Simulation summary

We ran MACE-MPA-0 (machine-learned potential) on rutile MnF₂ ((001)-plane biaxial strain: +2.4%) (remark: not the ground state; without LO-TO splitting) and found that its highest phonon wavenumber at q = 0 (without LO–TO splitting) is 348 1/cm. When unstrained MnF2 (rutile, antiferromagnetic, P42/mnm) is measured, the highest zone-centre phonon is 480.5 cm⁻¹ (5 K, Raman scattering).
When Al₄Au (space group Ccce, orthorhombic) is calculated with GGA-PBEsol, the cell volume per atom is 18 Å³/atom.
We ran GGA-PBEsol on B₄As₃Sb (space group Cm, monoclinic) and found that its minimum first-shell distance around B is 2.039 Å and its longest B bond length in the first coordination shell is 2.244 Å.
We ran GGA-PBEsol on Ni₃Co₂Si₁₀ (space group R-3m, rhombohedral) ((0001)-plane biaxial strain: -0.8%) and found that its unit-cell edge length a is 3.743 Å, its unit-cell edge length c is 46.67 Å, its crystallographic density D_x is 5.056 g/cc, its mean NN distance is 2.279 Å, its minimum first-shell distance around Ni is 2.286 Å and its longest Ni bond length in the first coordination shell is 2.406 Å.
When Mg2In2O5 (space group C2/m) is calculated with r²SCAN (remark: doubtful), the harmonic mean of the directional hole effective masses is 1.679 m₀.
We ran mBJ on Al₃Ga₄N₇ (space group R3m, rhombohedral) and found that its electron effective mass m* is 0.29 m₀.
We ran HSE06 on stranskiite (Zn₂CuAs₂O₈) and found that its calculated VBM–CBM gap is 3.8 eV.
When BAs (space group Fmm2) is calculated with GFN1-xTB (tight binding), the cell volume per atom is 18 Å³/atom. Measurements on BAs (F-43m) find a volume of 13.63 Å³/atom (diffraction).
We ran GLLB-SC on RbAgO (space group I4/mmm) (-1.5% biaxial strain in the (100) plane, other dimensions held) (remark: doubtful) and found that its harmonic mean of the directional hole effective masses is 3.656 m₀.
When MnTaSe2Te2 (space group P-6m2) is calculated with rVV10 (remark: not the ground state), the formation energy from the elements is -0.4 eV per atom.
We ran GGA-PBE on WNbLiO₆ (space group R3, rhombohedral) and found that its formation energy from the elements is -2.4 eV per atom.
When PbRbI₂Br (space group Pmmm, orthorhombic) is calculated with PET-MAD-S 1.6 (machine-learned potential), the cell volume per atom is 45 Å³/atom.